Simulation summary

Formula  Space group  Case  Method  Remark  Calculated bandgap energy [eV]  expt.
Cs2Pd3Se4  Fmmm  -  HISS  -  2.20  -
LaFeC  P4/nmm  -  HSEsol  -  0.00  -
AgGaAl5  P4/mmm, tetragonal  -  WC  -  0.00  -
ordered ZrS0.5SeTe0.5  Pm, monoclinic  uniaxially strained by +0.8% along [001]  HSE12  -  0.52  -
Fr2PdH6  Fm-3m, cubic  at 3 GPa  hybrid DFT (HSE06)  -  4.18  -
H2Cd2O3  P-3m1, trigonal  -  r2SCAN+D3(BJ)  -  1.29  -
In2GaN3  P-3m1  -1.5% uniaxial strain along [0001]  AM05  -  0.33  -
LaCu2Al3  P6/mmm, hexagonal  -  DFT (PBEsol)  -  0.00  -
Ba4AsTe2I  I4/mmm, tetragonal  -  hybrid DFT (HSE06)  -  1.38  -
Li6OTe2  P-3m1, trigonal  -  vdW-DF3-opt2  -  1.64  -
Cs2HgPbSe4  I-4  -  hybrid DFT (HSE06)  -  1.16  -
NaAgSe  Cmme, orthorhombic  -  DD-RSH-CAM  -  3.42  -
Ga  Cmcm, orthorhombic  -  LDA+SOC  -  0.00  Ga (Cmce): band gap 0 eV (a metal, no gap)
CaSiPAs  I212121, orthorhombic  -  r2SCANh  -  1.94  -
TiMo2Sb  Ama2  -  hybrid DFT (HSE06)  -  0.00  -
ZrRu2Sb  P4/mmm, tetragonal  -  DFT (r2SCAN)  -  0.00  -
ScGa2AlN4  Amm2  +0.75% uniaxial strain along [100]  hybrid DFT (HSE06)  -  3.62  -
SrSbBiO6  P312, trigonal  +3% uniaxial deformation along [11-20], cell otherwise fixed  r2SCAN0  -  3.99  -
LaZrTaO6  P-31c, trigonal  -  DFT (r2SCAN)  -  4.78  -
MgZn2O3  I4/mmm, tetragonal  at 6 GPa  DD-RSH-CAM  -  5.01  MgZn2O3 (alloy, P63mc): band gap 3.99 eV (film, optical transmission)
SrAu6F8  R-3, rhombohedral  -  DFT (r2SCAN)  -  0.00  -
C6N6O3  P63/m, hexagonal  at 4 GPa  DD-r2SCANH  -  4.18  -
InGa6P4Sb3  Cm  -  vdW-DF-C09  doubtful: the gap is so narrow that the bands may be crossed or inverted  0.02  -
CsRbLa2O4  P-6m2  -  revM11  -  9.66  -